## CaMo₆Se₈ in R3̄, I_Se (next to 1 Ca and 3 Mo), sublattice concentration 1/16
r2SCAN results
unit cell dimension a: 9.635 angstrom
c lattice constant: 12.06 angstrom
mean dopant–neighbour distance over the 4 closest atoms: 2.785 angstrom
volume change per atom: 1.740 %

## Sb₂Se₂Te in R3m, Be_Sb (next to 3 Se and 3 Te), doped with 25% beryllium
r²SCAN+rVV10 results
unit cell dimension a: 4.014 angstrom
c lattice constant: 29.82 angstrom
mean dopant–neighbour distance over the 6 closest atoms: 3.115 angstrom
volume change per atom: -4.308 %

## Sn4PtS8Se2 in Cm, Br substituting for Se (site 2 of 2), 1 in 4
r²SCAN+D3(BJ) results
unit cell dimension a: 21.84 angstrom
lattice parameter b: 3.694 angstrom
c lattice constant: 8.995 angstrom
mean dopant–neighbour distance over the 3 closest atoms: 2.864 angstrom
volume change per atom: 1.486 %

## SrZnBiF in P4/nmm, Ge_Bi, sublattice concentration 1/8
r2SCAN results
unit cell dimension a: 4.315 angstrom
c lattice constant: 9.613 angstrom
mean dopant–neighbour distance over the 4 closest atoms: 2.543 angstrom
volume change per atom: -1.740 %

## Al5N4As in Cm, Si substituting for Al (next to 4 N), 1 in 15
r2SCAN results
unit cell dimension a: 5.492 angstrom
lattice parameter b: 17.08 angstrom
c lattice constant: 3.128 angstrom
mean dopant–neighbour distance over the 4 closest atoms: 1.791 angstrom
volume change per atom: -0.412 %

## CaBi₂TiO₆ in R3, Zn_Bi (3-fold site), sublattice concentration 1/6
r2SCAN results
unit cell dimension a: 5.690 angstrom
c lattice constant: 14.53 angstrom
mean dopant–neighbour distance over the 3 closest atoms: 2.149 angstrom
volume change per atom: -3.719 %

## SrSc₂O₄ in Cmcm
r2SCAN results
unit cell dimension a: 3.188 angstrom
lattice parameter b: 10.48 angstrom
c lattice constant: 10.63 angstrom
ρ: 4.520 g/cm3
average nearest-neighbor distance: 2.152 angstrom
mean nearest-neighbour (NN) distance of oxygen for a coordination number of 2: 2.133 angstrom
observed: SrSc2O4 (Pnma): density 4.59 g/cm³

## Ga₃Al₅N₇P in P3m1, Er_Al (site 2 of 5), sublattice concentration 1/15
PBEsol results
unit cell dimension a: 3.235 angstrom
c lattice constant: 21.19 angstrom
mean dopant–neighbour distance over the 4 closest atoms: 2.230 angstrom
volume change per atom: 2.117 %

## MgGa₃ in Pm3̄m, Pb_Ga, sublattice concentration 1/24
PBEsol results
unit cell dimension a: 4.181 angstrom
mean dopant–neighbour distance over the 12 closest atoms: 3.105 angstrom
volume change per atom: 3.412 %

## Sc3Cu4Sn2 in P31m, Zn substituting for Cu (9-fold site), 1 in 12
r2SCAN results
unit cell dimension a: 6.677 angstrom
c lattice constant: 4.167 angstrom
mean dopant–neighbour distance over the 9 closest atoms: 2.625 angstrom
volume change per atom: 0.431 %

## Pt₅S₂Se₆Te₂ in P1
r²SCAN+D3(BJ) results
unit cell dimension a: 3.752 angstrom
lattice parameter b: 5.239 angstrom
c lattice constant: 16.36 angstrom

## Mg₂Si₂P₃As in C2, Sb_As, sublattice concentration 1/8
r2SCAN results
unit cell dimension a: 11.79 angstrom
lattice parameter b: 5.762 angstrom
c lattice constant: 5.808 angstrom
mean dopant–neighbour distance over the 4 closest atoms: 2.636 angstrom
volume change per atom: 0.793 %

## Cd₂Zn₂SeTe₃ in P4̄m2, Au_Cd, sublattice concentration 1/8
r2SCAN results
unit cell dimension a: 4.348 angstrom
c lattice constant: 12.62 angstrom
mean dopant–neighbour distance over the 4 closest atoms: 2.718 angstrom
volume change per atom: -1.097 %

## PdNb₂S₆ in C2/m, Ti_Nb, sublattice concentration 1/6
r²SCAN+D3(BJ) results
unit cell dimension a: 11.81 angstrom
lattice parameter b: 3.250 angstrom
c lattice constant: 9.952 angstrom
mean dopant–neighbour distance over the 7 closest atoms: 2.485 angstrom
volume change per atom: -0.625 %

## Ga₈P₅As₃ in P3m1, Al_Ga (site 2 of 8), sublattice concentration 1/24
r2SCAN results
unit cell dimension a: 3.899 angstrom
c lattice constant: 25.73 angstrom
mean dopant–neighbour distance over the 4 closest atoms: 2.383 angstrom
volume change per atom: 0.067 %

## Ru2PtCoAl4 in P4/mmm
r2SCAN results
unit cell dimension a: 4.215 angstrom
c lattice constant: 5.879 angstrom

## TiAg₂ in P6/mmm, In_Ag, sublattice concentration 1/18
r2SCAN results
unit cell dimension a: 4.673 angstrom
c lattice constant: 2.709 angstrom
mean dopant–neighbour distance over the 11 closest atoms: 2.917 angstrom
volume change per atom: 0.806 %

## Rb₂NbBr₂I₄ in C2/m
r2SCAN results
unit cell dimension a: 10.42 angstrom
lattice parameter b: 11.78 angstrom
c lattice constant: 7.767 angstrom
ρ: 4.372 g/cm3
average nearest-neighbor distance: 2.917 angstrom
lattice angle β of the conventional cell: 132.1 degrees

## GeSi₃C₃Sn in P1, N_C (site 6 of 6), sublattice concentration 1/12
r2SCAN results
unit cell dimension a: 3.225 angstrom
lattice parameter b: 6.112 angstrom
c lattice constant: 11.97 angstrom
volume change per atom: 1.080 %

## Ni₂GeO₄ in Fd3̄m, Pd_Ni, sublattice concentration 1/8
r2SCAN results
unit cell dimension a: 8.286 angstrom
mean dopant–neighbour distance over the 6 closest atoms: 2.179 angstrom
volume change per atom: 2.356 %

## Zr₃O in R3̄c
r2SCAN results
unit cell dimension a: 5.657 angstrom
c lattice constant: 15.58 angstrom
ρ: 6.684 g/cm3
average nearest-neighbor distance: 2.270 angstrom
min. internuclear distance: 2.270 angstrom
observed: a = 5.63, c = 15.592 Å (diffraction)

## Fe₁₃Si₃ in Pm3̄m, Cr_Fe (site 3 of 4), sublattice concentration 1/26
PBEsol results
remark: doubtful
unit cell dimension a: 5.535 angstrom
mean dopant–neighbour distance over the 8 closest atoms: 2.379 angstrom
volume change per atom: -0.312 %

## NbMo3 in Fm-3m
r2SCAN results
unit cell dimension a: 6.368 angstrom
ρ: 9.795 g/cm3
average nearest-neighbor distance: 2.757 angstrom
min. internuclear distance: 2.757 angstrom

## In6P5As in Pm
r2SCAN results
unit cell dimension a: 7.272 angstrom
lattice parameter b: 4.202 angstrom
c lattice constant: 10.29 angstrom

## Lu₃Al₅O₁₂ in Ia3̄d, Hf_Lu, sublattice concentration 1/12
HSE06 results
unit cell dimension a: 11.89 angstrom
mean dopant–neighbour distance over the 8 closest atoms: 2.308 angstrom
volume change per atom: -0.331 %

## In5GaP4As2 in P-4m2
r2SCAN results
unit cell dimension a: 4.165 angstrom
c lattice constant: 17.74 angstrom

## AgCuCdSiTe₄ in I4̄, Ga_Cd, sublattice concentration 1/5
r2SCAN results
unit cell dimension a: 6.270 angstrom
c lattice constant: 12.06 angstrom
mean dopant–neighbour distance over the 4 closest atoms: 2.780 angstrom
volume change per atom: -0.118 %

## Cd₄SSe₂Te in I4̄2m
r2SCAN results
unit cell dimension a: 6.180 angstrom
c lattice constant: 12.31 angstrom

## spinel CdIn₂O₄ in Fd3̄m, Co_In, sublattice concentration 1/8
HSE06 results
unit cell dimension a: 9.081 angstrom
mean dopant–neighbour distance over the 6 closest atoms: 1.967 angstrom
volume change per atom: -3.515 %

## Ru₂FeAl in R3̄m, Mn_Ru, sublattice concentration 1/16
PBEsol results
unit cell dimension a: 4.164 angstrom
c lattice constant: 10.21 angstrom
mean dopant–neighbour distance over the 8 closest atoms: 2.533 angstrom
volume change per atom: -0.502 %

## CsCaI₃ in Cmcm, Te_I (5-fold site), sublattice concentration 1/18
HSE06 results
unit cell dimension a: 4.693 angstrom
lattice parameter b: 16.22 angstrom
c lattice constant: 12.02 angstrom
mean dopant–neighbour distance over the 2 closest atoms: 3.173 angstrom
volume change per atom: 0.403 %

## SrPb3V2O8 in Amm2
r2SCAN results
unit cell dimension a: 5.377 angstrom
lattice parameter b: 5.377 angstrom
c lattice constant: 13.02 angstrom
ρ: 8.286 g/cm3
average nearest-neighbor distance: 2.114 angstrom
mean nearest-neighbour (NN) distance of vanadium for a coordination number of 6: 1.941 angstrom